Calculated properties

Mg2Zn4S3Se3 in Pm, Cl substituting for Se (site 3 of 3), 1 in 6 by r²SCAN => lattice constant a 6.964 Å, lattice constant b 3.999 Å, lattice constant c 9.704 Å, mean distance from the doped site to its 4 nearest neighbours 2.615 Å, change in volume per atom 1.479 %
NdScGe in I4/mmm by r²SCAN => density of states within about 0.2 eV of the Fermi level 0.903 states/eV per atom, spin polarisation near the Fermi level 79.73 %, largest spin moment on one atom 3.053 μB
trigonal Ti2Rh3Cu in #164, neutral Vac_Rh (next to 3 Cu, 6 Rh and 5 Ti), 36-atom supercell, elemental reference states by HSE (remark: doubtful: it includes the strain energy of another functional's geometry) => formation energy 2.56 eV
trigonal HfTi3C2As2 in #156, W_Ti (site 1 of 3), sublattice concentration 1/12 by r²SCAN => density of states within about 0.4 eV of the Fermi level 0.480 states/eV per atom
monoclinic Cu2ZnSiS3Se in #8 by PET-MAD-S 1.6 (machine-learned potential) => formation energy -0.65 eV per atom
orthorhombic SrLaCuS3 in #63 by HSE => theoretical band gap 2.35 eV; vs experimental value: SrLaCuS3 (alloy, Pnma): band gap = 1.86 eV (diffuse reflectance)
rhombohedral BaAu2Sn (10-10) in #166, 8.2 Å thick by rMS-RPBEl => density of states within about 0.2 eV of the Fermi level 0.346 states/eV per atom
pyrite-type magnesium dioxide, Ge_Mg, sublattice concentration 1/16 by r²SCAN => substitution energy 5.59 eV
rhombohedral InCr3VTe8 in #160, neutral Cr_Te (next to 2 Cr and 1 V), 26-site supercell by r²SCAN => density of states within about 0.4 eV of the Fermi level 0.280 states/eV per atom, spin polarisation near the Fermi level 92.45 %, net spin moment of the cell 27.96 μB, largest spin moment on one atom 4.053 μB
cubic PdGeTe in #198, neutral Pd_Te, 24-atom supercell, elemental reference states by PET-OMat-S (machine-learned potential) => formation energy 1.24 eV
monoclinic SbP5 in #8 by rVV10 => theoretical gap between filled and empty levels 0.000 eV
IrAsTe in Pca21 by MACE-MPA-0+D3(BJ) (machine-learned potential) => bulk modulus 153 GPa
Mg2CdHgZn4Te8 in Amm2 by r²SCAN => volume 31.4 Å³ per atom
MgZrZn2, slab cut parallel to the (110) plane, ~12 Å thick, outermost Mg replaced by Ag by HSE12s => work function 4.34 eV
monoclinic Hf3Se4Te2 in #12, neutral Se_i, 27-site supercell by HSE06+D3(BJ) => theoretical widest gap near the Fermi level 0.724 eV, theoretical gap between filled and empty levels 0.724 eV
monoclinic RhPt2Bi4 (0 0 1) in #12, 12.1 Å thick by HSE => density of states within about 0.2 eV of the Fermi level 0.460 states/eV per atom